{"formula": "cubic zinc dioxide", "xc": "HSE", "computed widest gap near the Fermi level [eV]": 4.477, "computed gap between filled and empty levels [eV]": 4.477, "experiment": "ZnO2 (Pa-3): band gap 4.6 eV (nanostructure, optical absorption)"}